DFT results

Formula & Symmetry & Case & Functional & Remark & Computed smallest direct gap [eV] & experiment \\
\hline
(1 1 0)-oriented ZnBa$_{3}$P$_{2}$S surface & No. 123 & t$_{film}$ = 6.6 Å & DFT (PBEsol) & - & 0.905 & - \\
(1 1 1)-oriented silicon surface & - & slab thickness 12.6 Å, H-passivated & DFT (r2SCAN) & - & 2.041 & bulk Si (diamond, Fd-3m): smallest direct gap 3.35 eV (0 K, at zone centre) \\
AlIn$_{2}$Ga$_{3}$As$_{6}$ (aluminum indium gallium arsenide) & No. 157 & - & DFT (PBEsol) & doubtful: the gap is so narrow that the bands may be crossed or inverted & 0.052 & - \\
(0 1 0)-oriented monoclinic sodium hydroxide surface & No. 11 & t$_{film}$ = 8.4 Å & HSE06@PBE & - & 4.294 & - \\
WMoS$_{4}$ (tungsten molybdenum sulfide) & No. 8 & nanosheet, 1L & HSE06@PBE & - & 2.440 & bulk WMoS4 (alloy, P63/mmc): smallest direct gap 1.92 eV (80 K, reflectance) \\
Sc4InN5 & C2/m & (100) surface, 18.4 Å film & HSEsol & - & 1.087 & - \\
(11$\bar{2}$0)-oriented CuLuNI surface & No. 156 & t$_{film}$ = 5.6 Å & PBE+D3(BJ) & - & 1.093 & - \\
boron nitride & No. 187 & nanosheet, 1L & hybrid DFT (HSE06) & - & 6.080 & BN (hexagonal (layered), P63/mmc): smallest direct gap 6.42 eV (film, 300 K, photocurrent excitation spectroscopy) \\
(0 1 0)-oriented silver sulfide surface & No. 63 & t$_{film}$ = 3.5 Å & HSE06@PBE & - & 3.402 & bulk Ag2S (monoclinic, P21/c): band gap 1.0 eV \\
magnesium metasilicate & No. 12 & - & PBE+D4 & - & 4.731 & MgSiO3 (enstatite, Pbca): band gap 8.8 eV (300 K, normal-incidence specular reflectance) \\
(11$\bar{2}$0)-oriented Al$_{2}$CS surface & No. 160 & t$_{film}$ = 6.9 Å & HSEsol & - & 1.928 & - \\
P-gold(I) bromide & - & nanosheet, thickness of 2 layers & PBE+D3 & - & 1.827 & - \\